Calculated properties

[SevenNet-l3i5 (machine-learned potential)] NbRuBa2O6 in P4/mmm, #123: E_f = -2.31 eV per atom
[SCAN] antimony sulfochloride in Pnma, #62: theoretical direct band gap = 1.895 eV
[DFT (PBE)] ordered PtGe0.5Si0.5 in P2_1/m, #11: electronic density of states near the Fermi level (within about 0.2 eV) = 0.264 states/eV per atom
[DFT (PBEsol)] orthorhombic tridymite (silicon(IV) oxide) in C222_1, #20, +3% uniaxial strain along [010]: cell volume per atom = 15.6 A^3/atom; vs observed: unstrained SiO2 (C2221): volume = 15.08 Å³/atom (diffraction)
[PBE+D3(BJ)] W4Se5Te3 in Cm, +0.75% uniaxial strain along [001]: cell volume per atom = 21.7 A^3/atom
[DFT (PBEsol)] Ru3Ir in Imm2, +1.6% biaxial strain in the (100) plane: electronic density of states near the Fermi level (within about 0.2 eV) = 0.826 states/eV per atom, mean carrier speed at the Fermi energy = 5.825 10⁵ m/s, total energy per atom referenced to zero strain = 15.68 meV atom⁻¹, average in-plane normal stress (+ tensile, − compressive) = 11.38 GPa
[non-SCC DFTB (tight binding)] 14H-carborundum in P3m1, #156: cell volume per atom = 10.5 A^3/atom; vs observed: volume = 10.35 Å³/atom (diffraction)
[SCAN] MoV2NbSe6 in R3, #146 (remark: doubtful): magnetic moment per atom = 0.30 μB/atom
[SevenNet-0 (machine-learned potential)] ordered MgSn0.5Si0.5As2 in I-4, #82: C44 = 17.81 GPa
[DFT (PBE)] pentaniobium trisilicide in P6_3/mcm, #193, -3% biaxial strain in the (11-20) plane: total energy per atom referenced to zero strain = 32.33 meV atom⁻¹, average in-plane normal stress (+ tensile, − compressive) = -10.62 GPa
[DFT (PBEsol)] NbTaTiLaO8 in P2, #3: E_f = -3.03 eV per atom
[DFT-LDA] TaWS2Se2 in P3m1, #156 (remark: doubtful: it includes the strain energy of another functional's geometry): E_f = -0.97 eV per atom
[DFT (PBEsol)] WVZr2S8, isolated sheet (remark: not the ground state): electronic density of states near the Fermi level (within about 0.2 eV) = 0.578 states/eV per atom
[DFT (PBEsol)] Zr6BSnSi in P-62m, #189: cell volume per atom = 19.2 A^3/atom
[HSE06@PBE] ordered Bi2Te1.5S0.5Se in Pm, #6, -3% uniaxial strain along [001]: theoretical direct band gap = 0.931 eV
[DFT (PBE)] rhombohedral TaBiBa2O6: electron band mass = 0.49 m_0
[DFT (PBEsol)] PbHfBa2O6 in P4/mmm, #123 (remark: doubtful: it includes the strain energy of another functional's geometry): E_f = -2.62 eV per atom
[DFT (PBEsol)] perovskite europium(II) titanate in Pm-3m, #221, +1% biaxial strain in the (001) plane: maximum local spin moment = 6.494 Bohr magnetons, total energy per atom referenced to zero strain = 2.621 meV atom⁻¹, average in-plane normal stress (+ tensile, − compressive) = 3.866 GPa
[r2SCAN meta-GGA] GeBi2Te4, isolated sheet (remark: doubtful): electron affinity = 4.01 eV
[PET-OMAD-S (machine-learned potential)] ordered Sn0.5Si0.5O2 in Cmmm, #65: cell volume per atom = 9.9 A^3/atom
[DFT-LDA] TaSi3C2Ge2 in P3m1, #156: E_f = 0.15 eV per atom
[DFT (PBE)] beta-copper monochloride, +0.8% uniaxial strain along [1-100]: lattice constant a = 3.837 Å, cell length c = 6.309 Å, calculated density = 4.111 g/cm^3, nearest-neighbor distance averaged over all atoms = 2.335 Å, d_min(Cu–first shell) = 2.335 Å, maximum distance from Cu to its first-shell neighbors = 2.357 Å; vs observed: unstrained CuCl (P63mc): a = 3.91, c = 6.42 Å (high-temperature form, above 412 C); unstrained CuCl (cubic, F-43m): density = 4.14 g/cm³ (298 K)
[PET-OMat-S (machine-learned potential)] VHI in P6_3/mmc, #194: E_f = 0.07 eV per atom
[DFT (PBEsol)] Ca4PSbO in I4mm, #107: cell volume per atom = 23.3 A^3/atom